Crystal & Space group & Case & Functional & Remark & Result & experiment \\
\hline
Ba$_2$N (dibarium nitride) & #166 & - & PBEsol & - & volume 33.6 Å³/atom & volume = 35.03 Å³/atom (293 K, diffraction) \\
ZrMoSe4 & P-6m2 & neutral O interstitial, 24-atom cell, from the pure elements & r²SCAN+rVV10 & - & formation energy -2.50 eV & - \\
wurtzite aluminum phosphide & #186 & - & MACE-MPA-0 (machine-learned potential) & - & volume 20.8 Å³/atom & - \\
Na2CaOF2 & P4/mmm & under +1% of biaxial strain in the (001) plane (on the ordered crystal's own axes) & PBEsol & - & lattice constant a 4.693 Å; lattice constant c 4.539 Å & - \\
Al1 As2 Ga2 P1 & #156 & Se substitutional on As (next to 4 Ga), 1/8 substitution & PET-OMat-S (machine-learned potential) & - & substitution energy -0.08 eV & - \\
Br1 I1 Nb1 O1 & #5 & atomically thin sheet, number of layers: 1 & PBE+D3(BJ) & - & formation energy -1.56 eV/atom & - \\
lanthanum nickel phosphide (LaNi$_2$P$_2$) & #139 & (100) slab, t$_{film}$ = 4.0 Å & LDA & doubtful: it includes the strain energy of another functional's geometry & surface energy 1.59 J/m2 & - \\
SiGe3C4 & P-43m & - & LDA & - & computed widest gap near the Fermi level 1.841 eV; computed gap between filled and empty levels 1.841 eV & - \\
NiAl (nickel monoaluminide) & #166 & (10-10) slab, t$_{film}$ = 6.3 Å & r2SCAN & - & density of states within about 0.2 eV of the Fermi level 0.596 states/eV per atom & - \\
rubidium aluminum gallium oxide (Rb$_4$AlGa$_3$O$_8$) & #115 & - & PBE & doubtful: it includes the strain energy of another functional's geometry & formation energy -1.87 eV/atom & - \\
GeSi2N4 & P21/m & (100) surface, 13.5 Å film & PBEsol & - & electron affinity 5.69 eV & - \\
ordered RuGe$_{0.75}$Si$_{0.25}$ & #146 & neutral Ge-on-Si antisite, 32-atom host supercell, chemical potentials taken from the elemental phases & SevenNet-l3i5 (machine-learned potential) & - & formation energy 0.65 eV & - \\